Computed values

## (0001) ZrAuZn surface in P6<sub>3</sub>/mmc, #194
r²SCAN results
E<sub>surf</sub>: 1.4 J m⁻²

## Sr2BiI in Fd-3m
r2SCAN+rVV10 results
calculated band gap: 1.2 eV

## SrGe<sub>4</sub>O<sub>9</sub> in P321, #150
HSE results
minimum vertical separation between the two lowest conduction bands near the CBM (HSE06, up to 5 eV): 1.74 eV

## GAG (Gd<sub>3</sub>Al<sub>5</sub>O<sub>12</sub>) in Ia-3d, #230
PBEsol, at the excited state's structure results
energy gap from the Ce³⁺ 5d level up to the bottom of the conduction band: 0.59 eV

## PbSi2O5 in P21/c
HSE results
calculated band gap: 5.0 eV

## Pt<sub>4</sub>GaAlGe<sub>2</sub> in Pm, #6
r²SCAN results
density: 13.23 g/cm^3
decomposition energy ΔE<sub>d</sub> (compound minus competing phases): 7 meV per atom
cohesive energy per atom: 5.31 eV/atom
DOS at E<sub>F</sub>: 0.21 per eV per atom

## Zr<sub>4</sub>Co<sub>7</sub>Si<sub>6</sub> in Im-3m, #229
r²SCAN results
magnetic moment per atom: 0.1 μB per atom

## Ti<sub>6</sub>WN<sub>8</sub> in Fm-3m, #225
r²SCAN results
mean atomic volume: 10 Å³ per atom

## lanthanum orthotantalate (LaTaO<sub>4</sub>) in P2/c, #13, (010) surface plane
HSE06, as a correction to r2SCAN results
electron affinity (EA) from the HSE06 hybrid functional: 2.39 eV
ionization potential from the HSE06 hybrid functional: 7.92 eV

## Be<sub>5</sub>TiN<sub>4</sub> in Pnnm, #58
HSE results
calculated band gap: 1.6 eV

## CaBe<sub>8</sub>N<sub>6</sub> in R-3, #148
r²SCAN results
rigidity modulus: 73 GPa
tensile modulus: 188 GPa

## Ca<sub>12</sub>Te<sub>4</sub>O<sub>25</sub> in P1, #1
r²SCAN results
bulk modulus K: 108 GPa

## Al<sub>4</sub>Nb<sub>3</sub>O<sub>14</sub> in P3, #143
r²SCAN results
bulk modulus K: 202 GPa

## TiGe<sub>2</sub>O<sub>6</sub> in Cc, #9
r²SCAN results
mean atomic volume: 15 Å³ per atom

## TiW7 in P4/mmm
r²SCAN results
heat of formation: -0.1 eV/atom

## NbPS in Immm, #71
r²SCAN results
calculated band gap: 0.0 eV
expt.: band gap = 0 eV (a metal, no gap)